Simulation summary

Sr2TiMnSe6 (P-3m1) was studied in PBEsol, where its formation energy equals -1.20 eV per atom.
orthorhombic CuNaF<sub>3</sub> (Pnma, no. 62) was studied in HSE06 (remark: doubtful: two programs disagree under PBEsol), where its magnetic moment per atom equals 0.20 Bohr magnetons per atom.
Within PBEsol, rhombohedral Ag<sub>3</sub>Rb<sub>2</sub>CsP<sub>2</sub> (R-3m, no. 166) is found to have an effective mass of electrons of 0.31 m0.
Within PBEsol, Ta substituting for Ti in HfW2TiSi4 (Pm) (1 in 4) is found to have a density of states within about 0.4 eV of the Fermi energy of 0.417 states/eV per atom.
Within LDA, the (010) facet of orthorhombic Ag<sub>2</sub>TeS<sub>2</sub>Se (Cmc2<sub>1</sub>, no. 36) (12.6 Å film) is found to have an electron affinity (EA) of 4.45 eV.
Within PBEsol, Ti4Ag3 (I4/mmm) is found to have a volume per atom of 16.6 Å³/atom.
Within HSE06, the neutral Si vacancy in orthorhombic Ba<sub>3</sub>SiO (Imma, no. 74) (30-atom cell) is found to have a computed largest energy gap near the Fermi level of 0.285 eV and a computed energy gap between occupied and unoccupied states of 0.000 eV. Measurements on undoped Ba3SiO (orthorhombic inverse perovskite, Pnma) find a band gap of 0.62 eV (ceramic, 300 K, diffuse reflectance).
Within PBEsol, neutral Ga on the Al site in tetragonal Al<sub>2</sub>Ga<sub>2</sub>Eu (I4/mmm, no. 139) (25-atom cell) is found to have a density of states within about 0.4 eV of the Fermi energy of 0.839 states/eV per atom, a spin polarization near E<sub>F</sub> of 60.83 %, a net spin magnetisation per cell of 34.72 Bohr magnetons and a maximum atom-resolved spin moment of 6.797 Bohr magnetons.
Within r2SCAN, the (100) facet of orthorhombic Ga<sub>5</sub>NPAs<sub>3</sub> (Imm2, no. 44) (7.6 Å film) is found to have an electron affinity (EA) of 4.51 eV.
The (11-20) facet of hexagonal TlBa<sub>2</sub>PCl<sub>2</sub> (P-6m2, no. 187) (8.9 Å film) was studied in PBEsol, where its electron affinity (EA) equals 2.39 eV.
NaReO4 (I41/a) was studied in AM05, where its volume per atom equals 14.7 Å³/atom.
Within DD-r2SCANH, a Cl dopant on an O site (next to 1 Ge and 1 Si) in monoclinic GeSiN<sub>2</sub>O (Pc, no. 7) (1 in 8) (remark: doubtful) is found to have a computed largest energy gap near the Fermi level of 2.842 eV.
An isolated sheet of triclinic TlHgF<sub>6</sub> (P-1, no. 2) (1 layer) was studied in PET-MAD-S 1.6 (machine-learned potential) (remark: doubtful: it includes the strain energy of another functional's geometry), where its formation energy equals -1.51 eV per atom.
Pt3Au12Ag (P4/mmm) was studied in PBEsol, where its density of states within about 0.4 eV of the Fermi energy equals 0.358 states/eV per atom.
The (110) facet of cubic MnW<sub>2</sub>Ti (F-43m, no. 216) (10.8 Å film) was studied in rMS-RPBEl (remark: doubtful: it includes the strain energy of another functional's geometry), where its specific surface energy equals 2.83 J m⁻².
Within vdW-DF3-opt1, Au substituting for Mg (13-fold site) in Mg3RhAg2 (P4/mmm) (1 in 12) (remark: doubtful: it includes the strain energy of another functional's geometry) is found to have a substitution energy of 0.74 eV.